crystal  space group  case  functional  remark  calculated Eg [eV]  experiment
ordered HfS1.5Se0.5  -  2D sheet  GGA-PBEsol  -  0.74  -
BaZrS3  P6_3/mmc  -  DFT-LDA  -  0.00  BaZrS3 (distorted perovskite, Pnma): band gap 1.7 eV (powder, photoluminescence and diffuse reflectance)
VGe3  Pm-3n  -  RPBE  -  0.00  -
Ge5Si9  R3m  +3% biaxial strain in the (10-10) plane, other dimensions held  GFN1-xTB (tight binding)  -  0.18  -
GaB3N2As2  Pmm2  under 2 GPa  HSEsol  -  0.87  -
Cd3Zn2O5  I4/mmm  on the lattice of Mg3Zn2O5  HSEsol  -  1.66  Cd0.6Zn0.4O (alloy, Fm-3m): optical gap 3.0 eV (film, Transmission and reflection)
HfZr3CN3  R3m  uniaxial [1-100] strain of +1%  GGA-PBEsol  -  0.00  -
MnSe  P6_3/mmc  -  HSEsol  not the ground state  0.00  MnSe (NaCl type, Fm-3m): band gap 2.5 eV
TiTaSi2  P-6m2  uniaxial [001] strain of +2.4%  GGA-PBE  -  0.00  -
CdSiSb2  P4/mmm  using the CuSiSb2 cell parameters  GGA-PBEsol  -  0.00  -
Ni3Au4  Cm  spins alternating (010) planes  DFT-LDA  -  0.00  -
Sr3ZrMoO7  I4mm  using the Sr3TiMoO7 cell parameters  WC  -  0.00  -
Pb2HfTiO6  P4/mmm  -  HSE  -  2.84  -
Al3B3N4P2  P3m1  -  rVV10  -  0.00  -
GaAlO3  R3c  -  HSE  -  5.42  GaAlO3 (alloy, R-3c): band gap 6.45 eV (film, XPS energy-loss onset)
ordered Zr0.5Hf0.5O2  I-4m2  -  DFT-LDA  -  4.06  -
ScGaO3  R32  using the InGaO3 cell parameters  GGA-PBEsol  -  3.06  -
InScO3  P6_3/mmc  using the InGaO3 cell parameters  GGA-PBEsol  -  2.92  -
Na2CuInP2  P-4m2  -  HSE03  -  0.59  -
GeSiO4  Cmmm  +3% biaxial strain in the (001) plane  GW (G0W0 from LDA)  -  5.03  -
CsKSnCl6  F-43m  -  GW (G0W0 from PBE)  -  5.12  -
TiSiO4  C2  +0.5% equibiaxial strain in (001)  GGA-PBE  -  3.80  -
TiZr2S4Se2  P-3m1  -  HSEsol  doubtful: the step to a band edge, which was taken from another method's bands, may not hold here  0.53  -
InGaAl2AsP2Sb  Pm  -  HSE06@PBE  -  0.94  -
MgGeN2  R3m  -  GW (G0W0 from PBE)  -  1.08  MgGeN2 (Pna21): band gap 4.28 eV (film, optical transmittance)
Na2PtO3  Fddd  -1% equibiaxial strain in (001)  HSE06@PBE  -  3.09  -
ordered Mg0.5Zn0.5O  C2/m  -  GGA-PBEsol  -  2.14  Mg0.5Zn0.5O (alloy): band gap 4.5 eV (film, metastable solid solution)
AlB2N2P  P3m1  -  PBE0  -  2.32  -
TiBi2S6  Fdd2  -  PW91  -  1.13  -
ordered Si0.5Sn0.5  F-43m  -  HSE  -  1.09  -
Cd3SSe2  I-4m2  -  PBE0@PBE  -  2.25  -
ZrNBr  -  sheet  r2SCAN+rVV10  -  2.25  -